First-principles data

Task: estimate the DFT-PBEsol result for ScInN2 (R-3m) (+1.2% biaxial strain in the (0001) plane).
Answer: theoretical band-gap energy 1.88 eV

Task: estimate the DFT-r2SCAN result for Nb2SnO6 (P-3m1).
Answer: a-axis length 3.623 Å, cell parameter along the c axis 9.058 Å, theoretical density 6.460 g/cm³, mean nearest-neighbour distance 2.062 Å, shortest Sn–neighbor distance in the first coordination shell 2.412 Å and maximum first-shell Sn–neighbour separation r_max 2.412 Å

Q: What does PET-OMat-S (machine-learned potential) give for TiMoN2 (P-6)?
A: The lowest zone-center optical phonon frequency (negative if imaginary) is 206.4 cm⁻¹.

Q: What does DFT (LDA) give for Cd5ZnS5Se (P2)?
A: The theoretical band-gap energy is 0.83 eV.

Q: What does DFT-PBE give for Ce2ZrO6 (Immm) (remark: doubtful)?
A: The conduction-band effective mass is 5.23 m₀.

Task: estimate the DFT-r2SCAN result for WZ InP (+2% uniaxial strain along [0001]) (remark: doubtful).
Answer: low-frequency dielectric constant 12.5
Experiment gives unstrained InP (cubic, F-43m) a static permittivity of 12.4.

Q: What does MACE-MPA-0 (machine-learned potential) give for CaLa2HfO6 (P21/c)?
A: The G_Hill is 60.69 GPa and the E_Hill is 157.8 GPa.

Task: estimate the DFT-r2SCAN result for Ge9C (Cm) (+3% biaxial strain in the (010) plane, other dimensions held).
Answer: density of states N(E) averaged over approximately E_F ± 0.2 eV 0.058 states/eV per atom

Q: What does DFT-PBE give for rock-salt BAs?
A: The density of states N(E) averaged over approximately E_F ± 0.2 eV is 0.389 states/eV per atom and the ⟨v_F⟩ is 12.15 10⁵ m/s.

Task: estimate the DFT-PBE result for an ultrathin sheet of HfSnSe2Te2 (+4% uniaxial strain in its plane, at right angles to a shortest lattice vector, other dimensions held) (remark: doubtful).
Answer: E_vac − E_F 5.56 eV

Task: estimate the DFT-PBE result for CuCoAl2 (I4/mmm).
Answer: average volume per atom 12.4 Å³/atom

Q: What does DFT-PBE give for wurtzite AlAs (P6_3mc) (on the lattice of GaAs)?
A: The bulk modulus K is 65 GPa.
Experimentally, unstrained AlAs (zincblende, F-43m) has a bulk modulus of 77 GPa.

Q: What does EAM (force field) give for Ni2Cu3Al2 (R3m) (remark: doubtful: it relaxed to a cell whose proportions differ from the given one's by over 8%)?
A: The bulk modulus K is 72 GPa.

Task: estimate the DFT-HSE06 result for Zr3TiS8 (Amm2) (at 1.5 GPa).
Answer: theoretical band-gap energy 1.30 eV

Q: What does SevenNet-l3i5 (machine-learned potential) give for BaPbRu2O6 (P4/nbm)?
A: The ΔH_f is -1.31 eV per atom.

Q: What does DFT-r2SCAN give for Au6SbAsO8 (P23)?
A: The average volume per atom is 14.7 Å³/atom.

Q: What does DFT (LDA) give for a sheet of TaRhTe4?
A: The E_vac − E_F is 4.75 eV.

Q: What does DFT-PBEsol give for aktashite (Cu6Hg3As4S12) (-1.5% uniaxial strain along [0001])?
A: The mean strain normal to the load axis is 0.424 %.

Q: What does DFT-PBE give for SrIn2S4 (Cccm) (+4.5% shear strain between [010] and [100])?
A: The conduction-band effective mass is 0.27 m₀.

Task: estimate the CHGNet 0.3.0 (machine-learned potential) result for HgTe (I-4m2).
Answer: average volume per atom 36.8 Å³/atom
In the lab, HgTe (F-43m) shows a volume of 34.01 Å³/atom (diffraction).

Q: What does DFT-PBE give for simple cubic Ge (Pm-3m)?
A: The a-axis length is 2.709 Å, the theoretical density is 6.070 g/cm³ and the mean nearest-neighbour distance is 2.709 Å.
In experiments on Ge (diamond structure, Fd-3m), the density is 5.4 g/cm³.

Task: estimate the SevenNet-l3i5 (machine-learned potential) result for HfZrSi2O8 (C222).
Answer: ΔH_f -2.82 eV per atom

Task: estimate the DFT (LDA) result for WMo4 (I4/m) (+1.5% biaxial strain in the (100) plane).
Answer: cell parameter along the c axis 3.159 Å, theoretical density 12.26 g/cm³, mean nearest-neighbour distance 2.690 Å, shortest Mo–neighbor distance in the first coordination shell 2.688 Å, maximum first-shell Mo–neighbour separation r_max 2.737 Å and strain along the (100) plane normal -1.254 %

Task: estimate the DFT (LDA) result for HfTiV2Si4 (Pm) (remark: doubtful: it includes the strain energy of another functional's geometry).
Answer: ΔH_f -0.59 eV per atom

Q: What does DFT-PBE give for PbSi4C5 (R3m)?
A: The theoretical minimum vertical band gap is 0.959 eV.

Q: What does DFT-PBEsol give for TiNbCl6 (Fm-3m)?
A: The average volume per atom is 27.0 Å³/atom.

Task: estimate the DFT-PBEsol result for antiperovskite Fe3AlC (-0.75% biaxial strain in the (110) plane).
Answer: theoretical density 6.807 g/cm³, mean nearest-neighbour distance 1.998 Å and shortest Fe–neighbor distance in the first coordination shell 1.842 Å

Q: What does DFT-PBEsol give for GaY2N3 (P3m1)?
A: The bulk modulus K is 123 GPa.

Q: What does CHGNet 0.3.0 (machine-learned potential) give for cubic YSn3 (-1.2% uniaxial strain along [111])?
A: The strain energy is -0.205 meV/atom and the longitudinal stress in uniaxial tension (+) or compression (−) is 0.211 GPa.

Q: What does DFT-PBEsol give for Ru5Ni2Pt (Pm) (at 6 GPa)?
A: The density of states N(E) averaged over approximately E_F ± 0.2 eV is 1.281 states/eV per atom.

Task: estimate the PET-OMat-S (machine-learned potential) result for Ti4MoN5 (R-3m).
Answer: stiffness matrix element C44 169.7 GPa

Task: estimate the DFT-PBEsol result for GeSiCSn (Pm).
Answer: density of states N(E) averaged over approximately E_F ± 0.2 eV 0.305 states/eV per atom